Computed values

[B3LYP] CrP₄ (C2/c, No. 15): a-axis lattice constant = 5.262 Å, lattice parameter b = 11.062 Å, lattice parameter c = 6.167 Å, crystallographic angle β = 112.16 degrees [measured: a = 5.191, b = 10.76, c = 5.771 Å (on the paper's own axes)]
[HSE06] n = 2 Ruddlesden–Popper Sr₃Ti₂O₇: formation energy per atom = -3.21 eV per atom
[HSE06+D3] TlAsSe2 (P21/c): calculated band gap = 1.30 eV
[revTPSS] ZrPd (Cmcm, No. 63): formation energy per atom = -0.63 eV per atom [measured: ZrPd (Cm): formation enthalpy = -122.6 kJ/mol (high-temperature mixing calorimetry at 1400 K)]
[revPBE+D3] β-K₂CrO₄ (remark: without LO-TO splitting): maximum zone-center phonon frequency (no LO-TO splitting) = 938 cm⁻¹
[r2SCAN+D4] KB₃O₅ (P2₁/c, No. 14): a-axis lattice constant = 9.237 Å, lattice parameter b = 6.629 Å, lattice parameter c = 21.061 Å, crystallographic angle β = 94.64 degrees
[PBEsol] β-FeSO₄: V/N = 11.7 Å^3/atom [measured: volume = 11.81 Å³/atom (293 K, diffraction)]
[HSEsol] Sc₃CrO₆ (R-3, No. 148): maximum phonon frequency at Γ with the non-analytical term correction = 764 cm⁻¹